r²SCAN predicts that Ca3N2 (space group No. 164) (under biaxial strain of -2.4% in the (10-10) plane) has a volume of 16.9 Å³/atom.
r²SCAN+SOC predicts that VRu2Zn (space group P4/mmm) (at 12 GPa) has a volume of 12.7 Å³/atom.
rigid-ion Morse (force field) predicts that ordered Si0.75Ge0.25O2 (space group No. 47) has a volume of 8.6 Å³/atom.
TM gives HfZrMn2Fe2P4 (space group C222) a volume of 12.6 Å³/atom.
PET-OMat-S (machine-learned potential) predicts that Sc4P3N (space group No. 221) has a volume of 17.2 Å³/atom.
r²SCAN gives BiInS3 (space group No. 11) a volume of 25.7 Å³/atom.
BLYP gives Ag5Ge (space group C2/m) a volume of 19.0 Å³/atom.
optB88-vdW predicts that Al2ZrN2 (space group No. 166) has a volume of 11.8 Å³/atom.
r²SCAN gives RbBaHgBi (space group No. 216) a volume of 39.1 Å³/atom.
GFN1-xTB (tight binding) gives Zr2S3Se (space group P3m1) (remark: doubtful: it relaxed to a cell whose proportions differ from the given one's by over 8%) a volume of 21.8 Å³/atom.
HSEsol predicts that RhPdZnGa (space group Cmm2) has a volume of 13.4 Å³/atom.
PBEsol gives Ni2AuIn (space group No. 123) a volume of 14.1 Å³/atom.
r²SCAN predicts that ordered In0.5Ga0.25Al0.25P (space group No. 82) has a volume of 22.9 Å³/atom.
r²SCAN predicts that ordered Cd0.75Zn0.25Se0.75Te0.25 (space group No. 6) has a volume of 28.7 Å³/atom.
HSE06 predicts that AgMnO2 (space group No. 12) (remark: not the ground state) has a volume of 12.7 Å³/atom.
MS1 gives ordered NbRh2Zn0.5Hg0.5 (space group No. 65) a volume of 15.2 Å³/atom.
r²SCAN gives Zn3Si (space group No. 65) a volume of 14.6 Å³/atom.
PBEsol predicts that wolframite-type NiMoO4 (space group No. 13) (under uniaxial strain of +2.4% in the [100] direction) (remark: not the ground state) has a volume of 10.3 Å³/atom.
mBEEF predicts that Zr2NiZn (space group P4/mmm) has a volume of 17.3 Å³/atom.
HSE06 predicts that ordered Cd0.25Hg0.5Zn0.25S (space group No. 8) has a volume of 24.2 Å³/atom.
HSE06 gives NaCuHgSiS4 (space group I-4) a volume of 21.7 Å³/atom.
PET-OMat-S (machine-learned potential) predicts that ordered In0.5Ga0.5As0.25P0.5Sb0.25 (space group No. 3) has a volume of 26.6 Å³/atom.
r²SCAN gives Hf2MoIn (space group P4/mmm) (at 2 GPa) a volume of 19.7 Å³/atom.
r²SCAN+SOC predicts that LaZnCu4 (space group No. 216) has a volume of 15.6 Å³/atom.
PET-OMAD-S+D3(BJ) (machine-learned potential) predicts that Ag4TiS4 (space group No. 121) has a volume of 20.1 Å³/atom.
PBEsol predicts that Sr2Cu2MgO2S2 (space group No. 139) has a volume of 15.2 Å³/atom.
MEAM (force field) predicts that AlN (space group R3m) (+1.6% uniaxial strain along [0001]) has a volume of 10.5 Å³/atom. In experiments on unstrained AlN (P63mc), the volume is 10.43 Å³/atom (diffraction).
r²SCAN gives ZnMnSn (space group P4/nmm) (remark: not the ground state) a volume of 18.2 Å³/atom.
MS1 predicts that Mg2AuGaSe4 (space group No. 121) (under 8 GPa) has a volume of 22.7 Å³/atom.
PET-MAD-S 1.6 (machine-learned potential) gives RbSnS2F (space group No. 11) a volume of 24.2 Å³/atom.
PBEsol predicts that GaZn5 (space group P-3m1) has a volume of 14.7 Å³/atom.
HSE06 predicts that Sc2CoRu2Ir (space group C2/m) has a volume of 15.8 Å³/atom.